Computed values

CoPt, (112̄0)-oriented film, ≈8-Å-thick layer, film plane {110} in the underlying cubic frame, outermost Co exchanged for Ir by DFT (PBEsol) => near-Fermi-level density of states (DOS, window half-width ≈ 0.2 eV) 1.354 states/eV per atom, spin polarization ratio near the Fermi energy -42.22 %, maximum site-projected spin moment 1.942 Bohr magnetons
ilmenite-type MnNiO3 (R-3), neutral Ni vacancy, 40-atom cell, from the pure elements by RPBE (remark: doubtful: it includes the strain energy of another functional's geometry) => energy of formation 1.84 eV
TiSnSe₄ (P2/m), isolated sheet, 1-layer-thick film by DFT (LDA) (remark: doubtful: it includes the strain energy of another functional's geometry) => formation energy per atom -0.62 eV per atom
Mg₃Mn₂O₅ (C2/m), neutral O monovacancy (next to 2 Mg and 4 Mn), 30-atom supercell, elemental reference states by DFT (PBEsol) (remark: not the ground state; doubtful) => energy of formation 4.78 eV
hexagonal cadmium selenide, (101̄0) facet, 3.7 Å slab by PBE+D3(BJ) => specific surface energy 0.36 J m-2
Si2CN4 (Aea2), (100) surface, 11.0 Å film by HSE06@PBE => IP 7.46 eV
MnFe₂ (Fmmm) by DFT (PBE) => volume per atom 11.2 A^3/atom
titania(B) (C2/m) by MACE-MPA-0+D3(BJ) (machine-learned potential) => volume per atom 12.1 A^3/atom [expt.: TiO2 (P42/mnm): volume = 10.40 Å³/atom (diffraction)]